DFT results

| Crystal | Symmetry | Case | measured | Functional | Remark | Result |
|---|---|---|---|---|---|---|
| Ta2VN3 | Amm2 | - | - | PBEsol | without LO-TO splitting | top zone-centre optical mode 636 cm-1 |
| tetragonal Ge2MoNi2Pd | P4mm, #99 | - | - | SevenNet-l3i5 (machine-learned potential) | - | C44 37.02 GPa; VRH Poisson's ratio 0.406; longitudinal sound velocity v_l (polycrystalline) 4.865 km s⁻¹; transverse sound velocity v_t of the polycrystalline aggregate 1.938 km s⁻¹; elastic Debye temperature θ_D 272.6 K |
| PtCu2Al4 | Cmmm | - | - | PBEsol | - | N(E) within ~0.2 eV of E_F 0.186 states/eV per atom |
| MgHg4SeTe4 | Imm2 | - | - | PET-OMat-S (machine-learned potential) | - | compression modulus 34 GPa |
| tetragonal AlSb | P4_2/mnm, #136 | - | AlSb (zincblende, F-43m): band gap 1.58 eV (300 K) | RS-DDH | - | theoretical energy band gap 1.23 eV |
| PbSbO2I | P21/m | - | - | r²SCAN | doubtful | harmonic average of the effective mass of holes over crystal directions 1.203 mₑ |
| FeAsTe | P21/c | -1% uniaxial strain along [010] | - | r²SCAN | - | average volume per atom 17.8 Å^3/atom |
| trigonal O3Rb2Te | P321, #150 | biaxial ε_∥ = +1.5%, (0001) plane | - | PET-OMAD-S (machine-learned potential) | without LO-TO splitting | top zone-centre optical mode 728 cm-1 |
| triclinic C2F6O3 | P-1, #2 | under 6 GPa pressure | C2F6O3 (P-1) at ambient pressure: volume 12.73 Å³/atom (diffraction) | HSE06+D3(BJ) | - | average volume per atom 9.8 Å^3/atom |
| rhombohedral PbRaSe2 | R-3m, #166 | - | - | HISS | - | theoretical minimum direct band gap 2.430 eV |
| orthorhombic AlGaMgO4 | Cmc2_1, #36 | - | - | r2SCAN+rVV10 | - | average volume per atom 8.9 Å^3/atom |
| monoclinic CuTe4V2 | C2/m, #12 | - | - | r²SCAN | - | N(E) within ~0.2 eV of E_F 0.412 states/eV per atom; spin polarization around the Fermi energy 25.21 %; highest spin moment of any atom 2.093 Bohr magnetons |
| InGa7P8 | R3m | - | - | HSE12s | - | theoretical minimum direct band gap 2.037 eV |
| ScAl2In3Se6 | Cm | - | - | PBEsol | - | average volume per atom 23.3 Å^3/atom |
| tetragonal AlZn2 | I4/mmm, #139 | - | - | optB88-vdW | - | average volume per atom 16.8 Å^3/atom |
| tetragonal Na2Se4SiZn | I-4, #82 | - | - | SCAN+rVV10 | - | formation energy -0.91 eV per atom |
| monoclinic BaBiO3 | C2/m, #12 | biaxial ε_∥ = +2%, (001) plane | BaBiO3 (perovskite, C2/m): a = 4.354 Å (pseudo-cubic cell parameter of monoclinic crystal, powder x-ray diffraction, on the paper's own axes); unstrained BaBiO3 (orthorhombic): density 7.88 g/cm³ | r²SCAN | - | unit-cell parameter a 10.86 Å; lattice parameter b 6.274 Å; unit cell dimension c 6.179 Å; crystallographic density D_x 7.731 g/cc; nearest-neighbor distance averaged over all atoms 2.267 Å; shortest center-to-vertex distance in the O coordination polyhedron 2.136 Å |
| orthorhombic SSeTe2Zr2 | Imm2, #44 | - | - | N12 | - | theoretical minimum direct band gap 0.316 eV |
| LiSi2As3 | Imm2 | on the lattice of LiSi2P3 | - | SevenNet-l3i5 (machine-learned potential) | - | frequency of the lowest Γ-point optical mode (negative values denote imaginary frequencies) 26.09 cm-1 |
| rhombohedral Br6KNaSr2 | R3, #146 | - | - | HSE06 | - | theoretical minimum direct band gap 5.672 eV |
| MgGa2TiO6 | R3 | - | - | PBEsol | - | formation energy -2.44 eV per atom |
| Ti4Co3Cu | Pmmm | - | - | PET-OMat-S (machine-learned potential) | - | frequency of the lowest Γ-point optical mode (negative values denote imaginary frequencies) -27.30 cm-1 |
| cubic F6MnTi | Fm-3m, #225 | -1% [111] uniaxial strain | - | HSE06 | - | highest spin moment of any atom 4.473 Bohr magnetons; strain-induced change in total energy 0.205 meV/atom; uniaxial stress σ (positive in tension) -0.411 GPa |
| MgZn2S3 | Imm2 | - | - | PET-OMAD-S (machine-learned potential) | - | average lattice thermal conductivity at 300 K 15.91 W/m-K; directionally averaged lattice thermal conductivity at 300 K without isotope scattering 16.44 W/m-K |